Computed values

Calculations on ZrHfCu (P4/mmm, no. 123) with PET-OMat-S (machine-learned potential) (remark: without LO-TO splitting) yield a highest phonon wavenumber at q = 0 (without LO–TO splitting) of 193 cm⁻¹.
With MACE-MPA-0 (machine-learned potential), we obtain for CsNbO3 (R3m, no. 160) (remark: without LO-TO splitting) a highest phonon wavenumber at q = 0 (without LO–TO splitting) of 646 cm⁻¹.
Calculations on CrHf2NbN4 (C2/m, no. 12) with MACE-MPA-0 (machine-learned potential) (remark: without LO-TO splitting) yield a highest phonon wavenumber at q = 0 (without LO–TO splitting) of 482 cm⁻¹.
With DFT (LDA), we obtain for LiAc2OsSe6 (Fm-3m) (remark: without LO-TO splitting) a highest phonon wavenumber at q = 0 (without LO–TO splitting) of 388 cm⁻¹.
Calculations on C2H5N7O4 (P21/c) (at 1 GPa) with CHGNet 0.3.0+D3(BJ) (machine-learned potential) (remark: doubtful: it relaxed to a cell whose proportions differ from the given one's by over 8%; without LO-TO splitting) yield a highest phonon wavenumber at q = 0 (without LO–TO splitting) of 3238 cm⁻¹.
Calculations on Cu7Pb (Fm-3m, no. 225) with PET-OMAD-S (machine-learned potential) (remark: without LO-TO splitting) yield a highest phonon wavenumber at q = 0 (without LO–TO splitting) of 241 cm⁻¹.
Calculations on NiAs-type TiTe with DFT-HSE06 (remark: without LO-TO splitting) yield a highest phonon wavenumber at q = 0 (without LO–TO splitting) of 259 cm⁻¹.
With PET-MAD-S 1.6 (machine-learned potential), we obtain for Na3PSe4 (Pmn21) (remark: without LO-TO splitting) a highest phonon wavenumber at q = 0 (without LO–TO splitting) of 433 cm⁻¹.
Calculations on La2NiAgGe4 (Amm2) with SevenNet-0 (machine-learned potential) (remark: without LO-TO splitting) yield a highest phonon wavenumber at q = 0 (without LO–TO splitting) of 248 cm⁻¹.
Calculations on V5NiSi2 (P-4m2, no. 115) with PET-OMat-S (machine-learned potential) (remark: without LO-TO splitting) yield a highest phonon wavenumber at q = 0 (without LO–TO splitting) of 372 cm⁻¹.
Calculations on KBaAs (P-62m, no. 189) with DFT-PBEsol (remark: without LO-TO splitting) yield a highest phonon wavenumber at q = 0 (without LO–TO splitting) of 170 cm⁻¹.
With PET-MAD-S 1.6 (machine-learned potential), we obtain for Hf2Ga2C (R-3m, no. 166) (remark: without LO-TO splitting) a highest phonon wavenumber at q = 0 (without LO–TO splitting) of 602 cm⁻¹.
Measurements on CaMgC2O6 (R-3) find a highest zone-centre phonon of 1441 cm⁻¹ (295 K, Raman). Calculations on dolomite CaMgC2O6 with DFT-r2SCAN (remark: without LO-TO splitting) yield a highest phonon wavenumber at q = 0 (without LO–TO splitting) of 1453 cm⁻¹.
With MACE-MPA-0 (machine-learned potential), we obtain for ScTaFeGe2 (C2/m, no. 12) (remark: without LO-TO splitting) a highest phonon wavenumber at q = 0 (without LO–TO splitting) of 327 cm⁻¹.
Calculations on Ag2FeCuBi2O8 (P-4, no. 81) with DFT-PBEsol (remark: without LO-TO splitting) yield a highest phonon wavenumber at q = 0 (without LO–TO splitting) of 577 cm⁻¹.
Calculations on Li2MgGeTe4 (I-4, no. 82) with PET-OMat-S (machine-learned potential) (remark: without LO-TO splitting) yield a highest phonon wavenumber at q = 0 (without LO–TO splitting) of 316 cm⁻¹.